At the DFT-PBEsol level, NaHfGa₈ (space group C2/m) shows a shortest nearest-neighbor distance of 2.621 Å.
At the r2SCAN0 level, the (11-20) surface of InGaAs2 (space group P3m1) (8.3 Å film) shows a calculated minimum direct energy gap of 2.739 eV. When Ga0.5In0.5As (alloy, F-43m) is measured, the band gap is 0.72 eV (polycrystal, 300 K, direct, n = 5e16 to 2.5e18 cm-3, photoconductivity).
At the DFT-PBE level, CaNi₂As₂ (space group I4/mmm) shows a density of states N(E) averaged over approximately EF ± 0.2 eV of 0.517 states/eV per atom.
According to DFT-PBE, a neutral titanium-on-zirconium antisite defect (TiZr) in HfZrTiN₃ (space group P3m1) (simulation box of 24 atoms) has a density of states N(E) averaged over approximately EF ± 0.4 eV of 0.359 states/eV per atom.
At the DFT-r2SCAN level, W substituting for Nb in Ta2NbC3 (space group P-3m1) (1 in 4) shows a lattice parameter a of 3.153 Å, a unit-cell edge length c of 7.721 Å, an average distance from the dopant site to its 6 nearest neighbors of 2.222 Å and a relative change in volume per atom of -0.727 %.
At the DFT-PBE level, the (010) surface of Si2N2O (space group Cmc21) (11.1 Å film) shows a mean nearest-neighbour distance of 1.660 Å, a z_max − z_min of the slab's atomic positions of 9.774 Å and a shortest nearest-neighbor distance of 1.613 Å.
According to DFT (LDA), a two-dimensional crystal of PbC₂O₄ (lead oxalate) (space group P1̄) (2-layer) has a CBM depth below vacuum of 3.33 eV.
According to r2SCAN+D3(BJ), a two-dimensional crystal of ordered GaTe₀.₅Se₀.₅ (space group P3̄m1) (4-layer) has an IP of 4.97 eV.
At the DFT-PBEsol level, an Al₃P₂As(010) slab (space group Imm2) (17.6 Å thick) shows a mean nearest-neighbour distance of 2.367 Å, a z_max − z_min of the slab's atomic positions of 16.04 Å and a shortest nearest-neighbor distance of 2.329 Å.
According to rev-vdW-DF2, the (110) surface of CsYHgSe3 (space group Cmcm) (12.2 Å film) has a CBM depth below vacuum of 3.30 eV.
According to WC, zirconium on the titanium site (ZrTi) in ordered Hf₀.₅Ti₀.₅Si (space group Pmn2₁) (Zr doping level: 25%) has a density of states N(E) averaged over approximately EF ± 0.4 eV of 0.336 states/eV per atom.
At the DFT-r2SCAN level, a neutral missing silicon atom (Va_Si) in cubic trivanadium silicide (simulation box of 32 atoms) (remark: doubtful: the average over energy may be far from the value at the Fermi level itself, and can even change the other way) shows a density of states N(E) averaged over approximately EF ± 0.4 eV of 1.159 states/eV per atom.
At the DFT-PBE level, δ-titanium mononitride shows a density of states N(E) averaged over approximately EF ± 0.4 eV of 0.398 states/eV per atom.
At the DFT-PBE level, the (010) facet of TiSi (titanium monosilicide) (space group Cmmm) (4.2 Å thick) shows a specific surface energy of 1.04 J/m^2.
At the DFT-PBEsol level, a neutral missing carbon atom (VC) in ordered Ta₀.₅Nb₀.₅C (space group R3̄m) (28-atom host supercell, chemical potentials taken from the elemental phases) shows a formation energy E_f of 0.32 eV.
According to PET-OMat-S+D3(BJ) (machine-learned potential), a two-dimensional crystal of ordered InSe₀.₅S₀.₅ (space group P3m1) (2-layer) has a cleavage energy of 0.34 J/m^2.
At the PBE+D3(BJ) level, P substituting for Se (next to 2 Mo and 1 W) in WMoS3Se (space group Pm) (1 in 4) shows a lattice parameter a of 5.515 Å, a unit cell dimension b of 3.183 Å, a unit-cell edge length c of 12.10 Å, an average distance from the dopant site to its 3 nearest neighbors of 2.407 Å and a relative change in volume per atom of -1.649 %.
At the DFT-r2SCAN level, hafnium on the tantalum site (HfTa) (next to 2 As and 4 P) in ordered TaAs₀.₅P₀.₅ (space group Imm2) (Hf doping level: 5.56%) shows a density of states N(E) averaged over approximately EF ± 0.4 eV of 0.191 states/eV per atom.
According to revPBE, NiCuSi (space group F4̄3m) has a bulk modulus B of 129 GPa.
According to DFT-PBE, LaIr₂As₂ (space group P4/nmm) has a ΔHf of -0.77 eV/atom.
According to DFT-PBE, bismuth on the sulfur site (BiS) (site 1 of 3) in ordered InSe₀.₂₅S₀.₇₅ (space group Pm) (1 out of 12) (remark: doubtful: the k-points may have missed a band edge, or a crossing of bands) has a calculated widest gap in the density of states around EF of 0.481 eV and a calculated HOMO-LUMO gap of 0.000 eV.
At the PBE+D3(BJ) level, vanadium on the tungsten site (site 1 of 4) in WSeTe (space group P3m1) (1 out of 12) shows a lattice parameter a of 3.386 Å, a unit-cell edge length c of 26.29 Å, an average distance from the dopant site to its 6 nearest neighbors of 2.507 Å and a relative change in volume per atom of -0.466 %.
At the MACE-MPA-0+D3(BJ) (machine-learned potential) level, ordered Ta₀.₅Nb₀.₅Cl₄ (space group C2) shows an average volume per atom of 24.9 Å³/atom.
At the LAK level, spinel sodium molybdate shows an average volume per atom of 13.2 Å³/atom. Experimentally, it has a volume of 13.50 Å³/atom (298 K, diffraction).